Crystal  Symmetry  System  Theory  Remark  Result  experiment
Ti4CoAu3  P4/mmm  -  GGA-PBEsol  -  mean density of states in a window of roughly ±0.2 eV centred on EF 1.248 states/eV per atom; spin polarisation in the vicinity of the Fermi level 4.69 %; highest spin moment of any atom 0.471 Bohr magnetons  -
Sn2Co2Ca  #139  -  LAK  -  mean density of states in a window of roughly ±0.2 eV centred on EF 0.396 states/eV per atom  -
TiHfPb2O6  #225  -  MS1  doubtful: it includes the strain energy of another functional's geometry  ΔEf -2.48 eV/atom  -
alpha-PbO2-type SnO2  Pbcn  -  rigid-ion Morse (force field)  -  V/N 11.8 A^3/atom  SnO2 (P42/mnm): volume 11.92 Å³/atom (diffraction)
Pt3PdSi4  #6  -  HISS  -  calculated band-gap energy 0.00 eV  -
Ni2B (dinickel boride)  #140  -  AM05  -  mean density of states in a window of roughly ±0.2 eV centred on EF 0.617 states/eV per atom  -
Ta2N  P-31m  -  optPBE-vdW  -  V/N 13.6 A^3/atom  -
In2CuAg2Pt  #156  -  SevenNet-0 (machine-learned potential)  -  ΔEf -0.09 eV/atom  -
AgIn2Au6  #12  -  PET-MAD-S 1.6 (machine-learned potential)  -  V/N 18.8 A^3/atom  -
Al6N3As2Sb  Cm  -  PET-MAD-S 1.6 (machine-learned potential)  without LO-TO splitting  highest optical phonon frequency at Γ 722 cm⁻¹  -
SnNiCu2O4  #10  90° magnetic spiral  HSE  -  highest spin moment of any atom 1.701 Bohr magnetons; energy relative to the FM-initialized state -0.732 meV per Ni atom  -
SrBaCs2Te2F2  #99  -  evGW0@PBEsol  -  calculated minimum direct band gap 2.631 eV  -
CrRb3O8  #121  at the lattice parameters of K3CrO8  PBEsol+DMFT  -  largest paramagnetic-state d-shell local moment at long times 1.102 Bohr magnetons; highest instantaneous on-site magnetic moment of the d electrons 1.830 Bohr magnetons  -
Pt3S5Se  #146  at the lattice parameters of Mo3S5Se  HSE  -  calculated band-gap energy 1.51 eV  -
PdPt5Ta4  #123  at the lattice parameters of V4Pt5Pd  r2SCAN+SOC  -  calculated band-gap energy 0.00 eV  -
GaInSc2N4  #46  external pressure of 5 GPa  HSE  -  distance from Ga to its farthest first-shell neighbor 2.002 Å; ΔV/V -3.008 %  -